ordered Ga0.5Al0.5Bi (space group P-4m2, #115), +3% shear strain between [100] and [001]
functional: DFT (PBE)
mean distance to the nearest neighbour: 2.778 Å
shortest distance from Al to its first shell of neighbours: 2.776 Å
longest distance from Al to its first shell of neighbours: 2.804 Å

hafnium(IV) silicate (space group Cmmm, #65)
functional: PET-OMAD-S (machine-learned potential)
volume: 10 Å³/atom
experimental value: HfSiO4 (I41/amd): volume = 10.73 Å³/atom (diffraction)

CsNaMnF6 (space group F-43m, #216)
functional: PBE+U
volume: 18 Å³/atom

LiPb (space group Pmmn, #59)
functional: r2SCAN meta-GGA
remark: doubtful
energy relative to the P-6m2 order: 21.41 meV/atom

SnPbSi6 (space group P-42m, #111)
functional: GFN1-xTB (tight binding)
lowest optical phonon at the zone centre (negative if imaginary): 39.85 cm⁻¹

NbW2MoS8 (space group P3m1, #156), +2% biaxial strain in the (0001) plane
functional: PBE+D3(BJ)
volume: 18 Å³/atom

NiCoIn (space group P63/mmc), at 16 GPa
functional: PW91
remark: doubtful
largest spin moment on one atom: 0.175 μB

ordered Cd0.25Zn0.75S (space group Pm, #6), -2.4% biaxial strain in the (100) plane
functional: Stillinger-Weber (force field)
volume: 20 Å³/atom

Nb3V2CN4 (space group R-3m, #166)
functional: DFT (PBE)
remark: doubtful: it includes the strain energy of another functional's geometry
energy of formation: -0.8 eV/atom

VCo2Ge (space group Fm-3m, #225), at 12 GPa
functional: DFT (PBEsol)
lattice constant a: 5.599 Å
density: 9.134 g/cm³
mean distance to the nearest neighbour: 2.425 Å
shortest distance from Ge to its first shell of neighbours: 2.425 Å
longest distance from Ge to its first shell of neighbours: 2.425 Å
change in volume: -4.729 %

ScB7N8 (space group Cmm2)
functional: rev-vdW-DF2
hole mass (harmonic mean over directions): 2.012 m_e

gallium monoselenide, nanosheet
functional: PET-OMat-S+D3(BJ) (machine-learned potential)
lowest optical phonon at the zone centre (negative if imaginary): 52.96 cm⁻¹

ordered HgSe0.5Te0.5 (space group P-4m2, #115), -4.5% uniaxial strain along [001]
functional: DFT (PBE)
mean transverse strain: 1.867 %

AuGaTe2 (space group C2/m, #12)
functional: DFT (PBE)
density: 8.676 g/cm³
mean distance to the nearest neighbour: 2.914 Å
lattice constant a: 7.208 Å
lattice constant b: 4.156 Å
lattice constant c: 7.082 Å
β of the conventional cell: 109.7 °

Pb2NbTiO6 (space group P4/mmm, #123)
functional: DFT (PBE)
energy of formation: -2.2 eV/atom

Hf3ZrCN3 (space group Pmm2), -2% biaxial strain in the (001) plane
functional: DFT (PBE)
calculated band gap: 0.0 eV

Sc2LaAlO6 (space group R3, #146)
functional: DFT (PBE)
density: 4.759 g/cm³
mean distance to the nearest neighbour: 2.032 Å
lattice constant a: 5.425 Å
lattice constant c: 14.45 Å
mean distance from the La site to its 6 nearest neighbours: 2.547 Å

Sr2CaO3 (space group P-3m1, #164), -2.4% biaxial strain in the (0001) plane
functional: revPBE+D3
remark: without LO-TO splitting
top optical phonon: 493 cm-1

GeHf2O6 (space group C2, #5), +2.4% biaxial strain in the (100) plane
functional: DFT (PBE)
longest distance from O to its first shell of neighbours: 1.954 Å
strain normal to the (100) plane: 0.763 %

FeCr2S2Se2 (space group C2/m), -1.6% biaxial strain in the (001) plane
functional: DFT (PBE)
density of states within about 0.2 eV of the Fermi level: 0.574 states/eV per atom
spin polarisation near the Fermi level: 75.92 %
largest spin moment on one atom: 2.913 μB
energy relative to the unstrained cell: 4.063 meV/atom
mean in-plane stress, positive in tension: -1.982 GPa

La2CoP2Se (space group P-6m2, #187)
functional: DFT (PBEsol)
density: 4.467 g/cm³
mean distance to the nearest neighbour: 2.536 Å
lattice constant a: 4.395 Å
lattice constant c: 10.62 Å
mean distance from the Co site to its 2 nearest neighbours: 2.127 Å

W2Ti2SSe7 (space group Pm, #6)
functional: PBE+D3(BJ)
density of states within about 0.4 eV of the Fermi level: 0.296 states/eV per atom

lanthanum orthotantalate (space group Cmmm, #65)
functional: r2SCAN0
calculated band gap: 4.9 eV

FeGeSiO6 (space group P2, #3)
functional: DFT-LDA
volume: 16 Å³/atom